Calculations on Nb$_{2}$AlC MAX phase (P6$_{3}$/mmc, No. 194) ((10$\bar{1}$0) biaxial strain, ε = -1.5%) with GGA-PBEsol yield a mean atomic volume of 14.0 A^3/atom.
With LAK, we obtain for rutile-type magnesium hydride (at 5 GPa) a mean atomic volume of 9.3 A^3/atom. As measured, MgH2 (P42/mnm) at ambient pressure has a volume of 10.27 Å³/atom (diffraction).
With revPBE, we obtain for Ti$_{4}$CN$_{3}$ (Pm$\bar{3}$m, No. 221) a mean atomic volume of 9.9 A^3/atom.
Calculations on CdMg2N2 (P-3m1) with GGA-PBEsol (remark: doubtful) yield a hole eff. mass (directional harmonic avg.) of 1.073 m₀.